Calculated properties

| Formula | Space group | Case | Method | Remark | Result | experimental value |
|---|---|---|---|---|---|---|
| Mg2Y3In | P4/mmm | - | PET-OMAD-S (machine-learned potential) | - | E_f -0.27 eV per atom | - |
| La3Sb2S | P-3m1 | - | PET-OMat-S (machine-learned potential) | - | lowest zone-center optical phonon frequency (negative if imaginary) 69.56 cm-1 | - |
| CaAuAl4Ge2 | R-3m | neutral interstitial C atom, supercell of 32 atoms | GGA-PBEsol | - | mean density of states in a window of roughly ±0.4 eV centred on EF 0.245 states/eV per atom | - |
| CsHf2Br9 | P2/c | - | r2SCAN+D3(BJ) | - | calculated largest gap near EF 3.571 eV; calculated energy gap between occupied and unoccupied states 3.571 eV | - |
| Hf3Co2Cu | P4/mmm | (1 1 0) surface, 6.7 Å thin film | HSE | - | work function φ 3.97 eV | - |
| TaNb2Mo3 | Cmmm | Mn substituting for Mo (next to 4 Mo and 4 Nb), 1 in 12 | r2SCAN+rVV10 | - | mean density of states in a window of roughly ±0.4 eV centred on EF 0.707 states/eV per atom | - |
| BaIn2Sb | P4mm | neutral In vacancy, 32-atom cell | GGA-PBEsol | - | mean density of states in a window of roughly ±0.4 eV centred on EF 0.294 states/eV per atom | - |
| PtAu3 | Pmmm | - | GGA-PBEsol | - | E_f 0.03 eV per atom | - |
| Bi5SbSe3Te6 | - | two-dimensional (2D) nanosheet | GGA-PBEsol | doubtful | E_vac − E_CBM 4.71 eV | - |
| InAl2PSb2 | P3m1 | (11-20) surface, 8.5 Å thin film | HSE | - | mean distance to the closest neighbouring atom 2.548 Å; z_max − z_min of the slab's atomic positions 7.671 Å; separation of the closest pair of atoms 2.362 Å | - |
| Sn2Ge8SeS5Te4 | Amm2 | - | PET-MAD-S 1.6 (machine-learned potential) | doubtful: the cell and its end members may not have kept one structure | E_mix (ref. SnGe4Se3Te2 and SnGe4S3Te2, both I4mm) -0.447 meV per atom | - |
| TeSe2 | C2/m | two-dimensional (2D) nanosheet, 4 layers thick | HSE06+D3 | - | calculated band-gap energy 1.36 eV | - |
| GeF2 | P212121 | Sn-on-Ge substitution, 25% Sn doping | HSE | - | calculated largest gap near EF 4.736 eV; calculated energy gap between occupied and unoccupied states 4.736 eV | - |
| MnRhBi3 | C2/m | - | r²SCAN | - | mean density of states in a window of roughly ±0.4 eV centred on EF 0.442 states/eV per atom; spin polarization near the Fermi level 1.01 %; max. atomic spin moment ms 4.341 μB | - |
| Mg3Y3AgCuZn | P3 | Sn-on-Zn substitution, site fraction 1/6 | SevenNet-l3i5 (machine-learned potential) | - | ΔE_sub -0.93 eV | - |
| SiS2 | - | slab model of the (010) surface, ≈12 Å thick, S → O substitution at the outermost S sites | HSE | - | E_vac − E_VBM 7.72 eV | - |
| MgLaSn | P63/mmc | Al substituting for Sn, 1 in 12 | optB88-vdW | - | mean density of states in a window of roughly ±0.4 eV centred on EF 0.391 states/eV per atom | - |
| BaAu4Bi | F-43m | - | r2SCAN+D3(BJ)-ATM | - | mean density of states in a window of roughly ±0.4 eV centred on EF 0.297 states/eV per atom | - |
| wurtzite GaP | P63mc | Fe substituting for Ga, 1 in 18 | LDA+U+SOC | - | calculated largest gap near EF 0.240 eV; calculated energy gap between occupied and unoccupied states 0.112 eV | GaP (P63mc): band gap 2.19 eV (nanostructure, film, 10 K, photoluminescence excitation) |
| OsRu2Pd4 | C2/m | - | HSE | - | volume per atom 14.1 Å3/atom | - |
| Ag2RhBr6 | P-31m | sheet, 2 layers | mBEEF | - | work function φ 6.70 eV | - |
| WTlOBr4 | C2/m | neutral Br vacancy (site 2 of 2), supercell of 28 atoms | vdW-DF-cx | - | mean density of states in a window of roughly ±0.4 eV centred on EF 0.594 states/eV per atom | - |
| Al5PSb2As2 | Cm | - | GGA-PBEsol | - | theoretical density 3.754 g cm⁻³; mean distance to the closest neighbouring atom 2.472 Å; lattice parameter along the a axis 21.41 Å; b 4.123 Å; c-axis lattice parameter 5.822 Å; conventional unit cell angle β 105.8 degrees | - |
| Sc2Cu2Sn | Cmmm | (1 1 0) surface, 11.8 Å thin film | r²SCAN | - | surface energy 1.55 J/m^2 | - |
| TiIrSi | P-62m | - | MS-PBEl | doubtful: it includes the strain energy of another functional's geometry | E_f -0.96 eV per atom | - |
| Ba3MgTaNbO9 | P3m1 | neutral native Ba interstitial, supercell of 30 atoms | r²SCAN | - | maximum change in position of a host atom 1.606 Å | - |
| NbPt8 | I4/mmm | neutral Pt vacancy (next to 1 Nb and 11 Pt), supercell of 27 atoms | GGA-PBEsol | - | mean density of states in a window of roughly ±0.4 eV centred on EF 0.784 states/eV per atom | - |
| Cs2SeTeS | Cc | - | MACE-MPA-0 (machine-learned potential) | - | GH 4.85 GPa; Young's modulus E in the Hill approximation 12.63 GPa; highest zone-center phonon frequency of the computed cell 348.5 cm-1; E_mix (ref. Cs2SeS2 and Cs2SeTe2, both Cmc21) 9.436 meV per atom; Poisson's ratio (Voigt–Reuss–Hill average) 0.301; polycrystalline longitudinal sound velocity 2.115 km/s | - |
| SnPtSe4 | C2/m | two-dimensional (2D) nanosheet, 1 monolayer | optB88-vdW | - | cleaving energy 0.38 J/m^2 | - |
| Bi2Se2Te | - | S-on-Se substitution (3-fold site) in a sheet, 12.5% S doping | GGA-PBEsol | doubtful | E_vac − E_VBM 5.43 eV | - |
| BaSrSbCl | R3m | - | DFT-LDA | - | mh* (harmonic average over directions) 0.497 m_e | - |
| HfNi2As2 | P-3m1 | - | r²SCAN | - | E_f -0.63 eV per atom | - |